Simulation summary

| Formula | Space group | Case | Method | Remark | Result | experiment |
|---|---|---|---|---|---|---|
| ordered In0.5Ga0.5Se | P3m1 | Sn_Ga (site 2 of 4), 8.33% Sn doping | r²SCAN+D3(BJ) | doubtful | net spin moment of the cell 0.250 μB; largest spin moment on one atom 0.049 μB | - |
| Cd5HgS3TeSe2 | Pm | - | Stillinger-Weber (force field) | - | volume 27.2 Å³ per atom | - |
| TaGe2 | P6222 | (0001) surface, 11.2 Å film | r²SCAN | doubtful: the cell's symmetry or starting geometry may have kept it from a lower structure | density of states within about 0.2 eV of the Fermi level 0.646 states/eV per atom | - |
| AlCu(110) surface | P4/mmm | 18.0 Å thick film | PBE | - | work function 4.47 eV | - |
| B12GeC2 | Cm | - | LDA | doubtful | electron effective mass 0.45 electron masses | - |
| CoNiAl2 | P4/mmm | neutral H_i, cell size N_atoms = 32 | PBE | - | density of states within about 0.4 eV of the Fermi level 0.477 states/eV per atom; spin polarisation near the Fermi level 4.36 %; largest spin moment on one atom 0.584 μB | - |
| low cristobalite (SiO2) | - | - | CHGNet 0.3.0 (machine-learned potential) | - | volume 15.5 Å³ per atom | volume 14.40 Å³/atom (338 K, diffraction) |
| IrAsI | P3m1 | sheet, 2 layers | PBE+D3(BJ) | - | mean distance to the nearest neighbour 2.562 Å; mean spacing of the layers 5.438 Å | - |
| WMoS3Se | P3m1 | neutral Se vacancy, 24-atom cell | HSE06@PBE | - | calculated widest gap near the Fermi level 0.814 eV; calculated gap between filled and empty levels 0.814 eV | - |
| GaAl5(100) surface | C2/m | 12.1 Å thick film | MACE-MPA-0 (machine-learned potential) | - | surface energy 1.02 J/m² | - |
| CuGaSTe(11-20) surface | R3m | 7.9 Å thick film | AM05 | - | ionization energy 4.69 eV | - |
| In3AlGa2Se4Te2 | - | sheet | r²SCAN | doubtful | ionization energy 5.56 eV | - |
| C15 CaAl2 | - | Ge_Al, substituted fraction x = 1/16 | PBEsol | - | substitution energy -0.33 eV | - |
| HfZrGeTiO8 | P2 | - | PBEsol | doubtful | electron effective mass 1.25 electron masses | - |
| rock-salt CsCl | Fm-3m | - | PBE+D3(BJ) | - | calculated band gap 5.04 eV | CsCl (CsCl type, Pm-3m): band gap 8.3 eV (mostly low-temperature values) |
| rhombohedral MoS2 | - | 2D slab, 4-layer stack | HSE06@PBE | doubtful | ionization energy 5.35 eV | MoS2 (2H monolayer, P63/mmc): ionisation energy 6.02 eV (monolayer, UPS) |